DFT results

[HSE06] beryllium oxide (Pm-3n): calculated bandgap energy = 7.1 eV [experiment: BeO (wurtzite, P63mc): band gap 10.6 eV]
[HSE06] rubidium tetrachlorozincate (Pnma): calculated bandgap energy = 6.0 eV
[r2SCAN] Ru6MgSc4As6 (Im-3m): calculated bandgap energy = 0.0 eV
[r2SCAN] GaVTiC (P6_3mc): calculated bandgap energy = 0.0 eV
[HSE06] Al20Ga6NiNa2O41 (Cm): calculated bandgap energy = 4.5 eV
[HSE06] Co3IrSb4S4 (R3): calculated bandgap energy = 1.5 eV
[G0W0 with spin-orbit coupling] BeMg2AsBrCl2 (P-3m1): calculated bandgap energy = 2.8 eV
[r2SCAN] Fe10CoZn (P4/mmm): calculated bandgap energy = 0.0 eV